First-principles data

Li₃Al₂GaO₆ [C2/m, No. 12], (010) facet, 4.3 Å thick film / HSE06@PBE / calculated band gap: 4.05 eV
stishovite (SiO₂) [P4₂/mnm, No. 136], (001) facet, 6.7 Å thick film / GGA-PBEsol / calculated band gap: 2.04 eV [measured: bulk SiO2 (P42/mnm): optical gap 8.75 eV (single crystal, 290 K, optical absorption threshold)]
Ti2HfCN2 [I4/mmm], (110) surface, 6.6 Å film / RPBE / calculated band gap: 0.00 eV
GeS [R3m] / HSE06@PBE / calculated band gap: 0.32 eV [measured: GeS (Pnma): band gap 1.65 eV]
WSSe [P-3m1, No. 164], 2D sheet, 3 monolayers / LDA / calculated band gap: 0.94 eV [measured: WSSe (P3m1): optical gap 1.84 eV (film, 1 layer, photoluminescence band centre)]
AlB₃P₂Sb₂ [Pm, No. 6] / GGA-PBE / calculated band gap: 0.00 eV
cubic K2SiF6 [Fm-3m], (110) surface, 5.8 Å film / HSE06@PBE / calculated band gap: 8.80 eV [measured: bulk K2SiF6 (Fm-3m): optical gap 9.6 eV (powder, 7.3 K, exciton peak in synchrotron VUV luminescence excitation spectrum)]
Zn4Te3Se [P-43m] / HSE06@PBE / calculated band gap: 1.99 eV